Calculated properties

## Y4Rh3PtSbTe3 (R3m), temperature: 300
Boltzmann equation in r2SCAN+rVV10 results
BTE-calculated mean phonon thermal conductivity κ_ph at 300 K using the r²SCAN functional: 3.40 W/mK
minimum over directions of the lattice thermal conductivity κ_l at 300 K from r2SCAN Boltzmann transport: 3.36 W/mK
ratio of κ_L in the most conductive direction to that in the least conductive at 300 K (Boltzmann transport, r²SCAN): 1.04
mean relative phonon linewidth at 300 K (BTE, r2SCAN): 0.88 %
ratio of coherence conductivity κ_c to total lattice thermal conductivity κ_L at 300 K (BTE with the r2SCAN functional): 4.03 %

## Ag2CdGeTe4 (I-4), temperature: 300
Boltzmann equation in r2SCAN+rVV10 results
BTE-calculated mean phonon thermal conductivity κ_ph at 300 K using the r²SCAN functional: 0.77 W/mK
minimum over directions of the lattice thermal conductivity κ_l at 300 K from r2SCAN Boltzmann transport: 0.73 W/mK
ratio of κ_L in the most conductive direction to that in the least conductive at 300 K (Boltzmann transport, r²SCAN): 1.07
mean relative phonon linewidth at 300 K (BTE, r2SCAN): 5.41 %
ratio of coherence conductivity κ_c to total lattice thermal conductivity κ_L at 300 K (BTE with the r2SCAN functional): 12.91 %

## thulia (Tm2O3) (R-3c), temperature: 300
Boltzmann equation in r2SCAN results
BTE-calculated mean phonon thermal conductivity κ_ph at 300 K using the r²SCAN functional: 15.01 W/mK
lattice thermal conductivity along the least conductive direction at 300 K (r2SCAN): 14.4 W/mK
ratio of κ_L in the most conductive direction to that in the least conductive at 300 K (Boltzmann transport, r²SCAN): 1.06
mean relative phonon linewidth at 300 K (BTE, r2SCAN): 1.70 %
ratio of coherence conductivity κ_c to total lattice thermal conductivity κ_L at 300 K (BTE with the r2SCAN functional): 2.00 %
lab value: Tm2O3 (Ia-3): thermal conductivity 9.64 W/(m K) (300 K)

## gallium orthoarsenate (GaAsO4) (Cmmm), temperature: 300, grain: 20
Boltzmann equation in r2SCAN results
BTE-calculated mean phonon thermal conductivity κ_ph at 300 K using the r²SCAN functional: 30.20 W/mK
minimum over directions of the lattice thermal conductivity κ_l at 300 K from r2SCAN Boltzmann transport: 13.20 W/mK
ratio of κ_L in the most conductive direction to that in the least conductive at 300 K (Boltzmann transport, r²SCAN): 3.11
mean relative phonon linewidth at 300 K (BTE, r2SCAN): 1.16 %
ratio of coherence conductivity κ_c to total lattice thermal conductivity κ_L at 300 K (BTE with the r2SCAN functional): 0.92 %
direction-averaged κ_L (r2SCAN, 300 K, 20 nm grains): 10.4 W/mK

## ordered KIn0.5Ga0.5Sn2 (Cc), temperature: 300
Boltzmann equation in r2SCAN+rVV10 results
BTE-calculated mean phonon thermal conductivity κ_ph at 300 K using the r²SCAN functional: 1.29 W/mK
minimum over directions of the lattice thermal conductivity κ_l at 300 K from r2SCAN Boltzmann transport: 1.18 W/mK
ratio of κ_L in the most conductive direction to that in the least conductive at 300 K (Boltzmann transport, r²SCAN): 1.21
mean relative phonon linewidth at 300 K (BTE, r2SCAN): 2.63 %
ratio of coherence conductivity κ_c to total lattice thermal conductivity κ_L at 300 K (BTE with the r2SCAN functional): 12.22 %

## digallium pentatelluride (Ga2Te5) (I4/m), temperature: 300
Boltzmann equation in r2SCAN+rVV10 results
BTE-calculated mean phonon thermal conductivity κ_ph at 300 K using the r²SCAN functional: 3.13 W/mK
minimum over directions of the lattice thermal conductivity κ_l at 300 K from r2SCAN Boltzmann transport: 2.54 W/mK
ratio of κ_L in the most conductive direction to that in the least conductive at 300 K (Boltzmann transport, r²SCAN): 1.69
mean relative phonon linewidth at 300 K (BTE, r2SCAN): 1.19 %
ratio of coherence conductivity κ_c to total lattice thermal conductivity κ_L at 300 K (BTE with the r2SCAN functional): 1.50 %

## Zn2AuInTe4 (I-4), temperature: 300
Boltzmann equation in r2SCAN+rVV10 results
BTE-calculated mean phonon thermal conductivity κ_ph at 300 K using the r²SCAN functional: 1.04 W/mK
minimum over directions of the lattice thermal conductivity κ_l at 300 K from r2SCAN Boltzmann transport: 0.88 W/mK
ratio of κ_L in the most conductive direction to that in the least conductive at 300 K (Boltzmann transport, r²SCAN): 1.27
mean relative phonon linewidth at 300 K (BTE, r2SCAN): 4.56 %
ratio of coherence conductivity κ_c to total lattice thermal conductivity κ_L at 300 K (BTE with the r2SCAN functional): 9.99 %

## MnGeO4 (Cmmm), temperature: 300, grain: 20
Boltzmann equation in r2SCAN results
remark: without scattering by spins
BTE-calculated mean phonon thermal conductivity κ_ph at 300 K using the r²SCAN functional: 45.38 W/mK
minimum over directions of the lattice thermal conductivity κ_l at 300 K from r2SCAN Boltzmann transport: 31.13 W/mK
ratio of κ_L in the most conductive direction to that in the least conductive at 300 K (Boltzmann transport, r²SCAN): 2.11
direction-averaged κ_L (r2SCAN, 300 K, 20 nm grains): 13.1 W/mK

## ordered SnTe0.5Se0.5 (Pmc21), temperature: 300
Boltzmann equation in r2SCAN+rVV10 results
BTE-calculated mean phonon thermal conductivity κ_ph at 300 K using the r²SCAN functional: 1.12 W/mK
minimum over directions of the lattice thermal conductivity κ_l at 300 K from r2SCAN Boltzmann transport: 0.67 W/mK
ratio of κ_L in the most conductive direction to that in the least conductive at 300 K (Boltzmann transport, r²SCAN): 2.63
mean relative phonon linewidth at 300 K (BTE, r2SCAN): 2.32 %
ratio of coherence conductivity κ_c to total lattice thermal conductivity κ_L at 300 K (BTE with the r2SCAN functional): 6.43 %

## ordered Mg0.75Hg0.25Te (I-42m), temperature: 300
Boltzmann equation in r2SCAN+rVV10 results
BTE-calculated mean phonon thermal conductivity κ_ph at 300 K using the r²SCAN functional: 1.90 W/mK
minimum over directions of the lattice thermal conductivity κ_l at 300 K from r2SCAN Boltzmann transport: 1.78 W/mK
ratio of κ_L in the most conductive direction to that in the least conductive at 300 K (Boltzmann transport, r²SCAN): 1.10
mean phonon Γ/ω (r2SCAN+vdW, 300 K): 1.9 %
ratio of coherence conductivity κ_c to total lattice thermal conductivity κ_L at 300 K (BTE with the r2SCAN functional): 4.12 %

## MnGe2O6 (Pnnm), temperature: 300, grain: 20
Boltzmann equation in r2SCAN results
remark: without scattering by spins
BTE-calculated mean phonon thermal conductivity κ_ph at 300 K using the r²SCAN functional: 36.16 W/mK
minimum over directions of the lattice thermal conductivity κ_l at 300 K from r2SCAN Boltzmann transport: 24.11 W/mK
ratio of κ_L in the most conductive direction to that in the least conductive at 300 K (Boltzmann transport, r²SCAN): 2.28
direction-averaged κ_L (r2SCAN, 300 K, 20 nm grains): 10.7 W/mK

## MgGaAlO4 (Imma), temperature: 300
Boltzmann equation in r2SCAN results
BTE-calculated mean phonon thermal conductivity κ_ph at 300 K using the r²SCAN functional: 40.28 W/mK
lattice thermal conductivity along the least conductive direction at 300 K (r2SCAN): 38.3 W/mK
ratio of κ_L in the most conductive direction to that in the least conductive at 300 K (Boltzmann transport, r²SCAN): 1.09
mean relative phonon linewidth at 300 K (BTE, r2SCAN): 0.70 %
ratio of coherence conductivity κ_c to total lattice thermal conductivity κ_L at 300 K (BTE with the r2SCAN functional): 1.59 %